Calculated properties

LiH2OCl [Cmcm] by r2SCAN meta-GGA -> volume per atom 11.1 Å^3/atom; vs measured: volume 11.26 Å³/atom (173 K, diffraction)
ordered Ta0.5Nb0.5P [P-6, hexagonal] by PET-MAD-S 1.6 (machine-learned potential) -> volume per atom 18.2 Å^3/atom
Ca2Zn3O5 [Immm, orthorhombic], at a pressure of 4 GPa by GGA-PBE -> volume per atom 11.9 Å^3/atom
wurtzite tin monocarbide by GGA-PBEsol -> volume per atom 15.9 Å^3/atom
ZrTiTa2Ir4Si4 [Pm, monoclinic], -3% biaxial strain parallel to (001) by GGA-PBE -> volume per atom 14.7 Å^3/atom
ordered W0.5Mo0.5 [Ama2, orthorhombic], +1.2% uniaxial deformation along [010] by GGA-PBE -> volume per atom 16.3 Å^3/atom
Ga2Al4AsPSb4 [P3m1, trigonal] by PET-OMAD-S+D3(BJ) (machine-learned potential) -> volume per atom 25.4 Å^3/atom
InTe (indium(II) telluride) [R3m, rhombohedral] by PBE+D3(BJ) -> volume per atom 35.2 Å^3/atom; vs measured: InTe (Fm-3m): volume 29.22 Å³/atom (diffraction)